Compound; Symmetry; System; Functional; Remark; Result; experiment
Hf3GaN2; P6_3/mmc, #194; S(N) defect, 1 in 16; HSE06; -; substitution energy E_sub 2.2 eV; -
LiScTi2O6; Pmc21; -; HLE16; -; "calculated largest spacing between adjacent energy levels near the Fermi level 3.021 eV; calculated HOMO-LUMO energy gap ΔEHL 3.021 eV"; -
wurtzite cadmium sulfide; -; -; LDA; -; "calculated largest spacing between adjacent energy levels near the Fermi level 0.856 eV; calculated HOMO-LUMO energy gap ΔEHL 0.856 eV"; band gap 2.42 eV (hexagonal)
Mg4Sn3(100) slab; Immm, #71; 8.1 Å film; r2SCAN; -; surface energy 0.6 J/m2; -
CoIr3Sb4P4; P1, #1; -; sX-LDA; doubtful: it includes the strain energy of another functional's geometry; excess enthalpy over a mechanical mixture of P21/c IrSbP and P21/c CoSbP 15.62 meV/atom; -
HfTaC2; R-3m; -; WC; -; D(E) averaged from about 0.4 eV below to about 0.4 eV above EF 0.273 states/eV per atom; -
ZrIrPdAl; F-43m, #216; -; LDA; -; calculated bandgap 0.0 eV; -
Ca2Ti3PbO10; P-1, #2; -; MACE-MPA-0+D3(BJ) (machine-learned potential); -; cell volume per atom 13 A^3/atom; -
MgZnGaAl2; I4mm; Li substituting for Mg, 1 in 5; r2SCAN; -; "unit-cell edge length a 3.985 Å; lattice constant c 11.33 Å; average nearest-neighbor distance at the 16-coordinate dopant site 3.265 Å; lattice volume change on a per-atom basis 0.037 %"; -
In7GaP4As4; Pmm2, #25; O(i)^{0} defect, 32-atom cell; r2SCAN; -; maximum host-atom displacement Δr_max 0.536 Å; -
NiTi(001) slab; P2_1/m, #11; 18.6 Å film; r2SCAN; -; D(E) averaged from about 0.2 eV below to about 0.2 eV above EF 0.564 states/eV per atom; -
YScB4; P6/mmm, #191; -; PBEsol; -; D(E) averaged from about 0.4 eV below to about 0.4 eV above EF 0.317 states/eV per atom; -
HfAgZn(100) slab; P4/nmm, #129; 7.8 Å film; MS0; -; D(E) averaged from about 0.2 eV below to about 0.2 eV above EF 0.836 states/eV per atom; -
SrY4Se5; C2/m; -; rVV10; doubtful: it includes the strain energy of another functional's geometry; ΔHf -1.8 eV/atom; -
Zn7Al; I4/mmm; (100) surface, 9.7 Å film; HSE06; -; calculated bandgap 0.0 eV; -
TiRhAs; P-62m, #189; -; r2SCAN; -; cell volume per atom 15 A^3/atom; TiRhAs (Pnma): volume 14.88 Å³/atom (diffraction)
Ni5GeS2; I4/mmm, #139; Ni(Ge)^{0} defect, 32-atom cell; HSE06; doubtful: the cells may be in different spin or electronic states, so their differences needn't come from the stated change; "D(E) averaged from about 0.4 eV below to about 0.4 eV above EF 0.165 states/eV per atom; total magnetic moment per cell 5.982 μ_B"; -
Y4O; Pm-3m, #221; V(O)^{0} defect, 35-atom cell, Y-rich; PBEsol; -; defect formation enthalpy ΔHf 0.0 eV; -
orthorhombic ZnSiN2; Pna21; Ni substituting for Zn, 1 in 8; MACE-MPA-0 (machine-learned potential); -; substitution energy E_sub 2.0 eV; -
AgIn5S4Se4; P-42m, #111; N(Se) defect, 1 in 8; SevenNet-l3i5 (machine-learned potential); -; substitution energy E_sub 2.9 eV; -
La2Y3; R-3m, #166; -; vdW-DF-cx; -; D(E) averaged from about 0.2 eV below to about 0.2 eV above EF 1.391 states/eV per atom; -
NbMo3Se8; P-6m2, #187; S(Se) defect (site 2 of 4), 1 in 24; r2SCAN+D3(BJ); -; "unit-cell edge length a 3.335 Å; lattice constant c 25.83 Å; average nearest-neighbor distance at the 3-coordinate dopant site 2.411 Å; lattice volume change on a per-atom basis -0.491 %"; -
MnGe2; I4/mcm, #140; Co(Mn) defect, 1 in 8; LDA; doubtful: it includes the strain energy of another functional's geometry; substitution energy E_sub 0.3 eV; -
SrTcO3(100) slab; C2/m, #12; 6.1 Å film; PBEsol; -; CBM depth below vacuum 2.6 eV; -
ScTaCo2Bi2; Pmn2_1, #31; -; SG4; doubtful; me* 1.40 m_e; -
Sc2Au3Ag; P4mm; (110) surface, 5.0 Å film; r2SCAN; -; surface energy 1.2 J/m2; -
Ga3Al5PAs7; Pm; neutral Ga interstitial, 32-atom cell; r2SCAN; -; maximum host-atom displacement Δr_max 0.224 Å; -
Ba2EuCu6Al3; C2/m, #12; -; HSE06; -; magnetic moment 0.6 μ_B/atom; -
ordered Sr0.5Ca2.5Mg2; P4/mmm, #123; -; HISS; -; D(E) averaged from about 0.4 eV below to about 0.4 eV above EF 0.744 states/eV per atom; -
Cr3C2; Cmcm; Sb substituting for Cr (site 1 of 2), 1 in 18; PBEsol; -; substitution energy E_sub 6.3 eV; -
Ru2CuAl6; C2/m; (100) surface, 16.7 Å film; BLYP; -; D(E) averaged from about 0.2 eV below to about 0.2 eV above EF 0.316 states/eV per atom; -
epsilon-titanium monoxide; -; Ce(Ti) defect (6-fold site), 5.56% Ce; PBEsol; doubtful: the average over energy may be far from the value at the Fermi level itself, and can even change the other way; D(E) averaged from about 0.4 eV below to about 0.4 eV above EF 0.417 states/eV per atom; -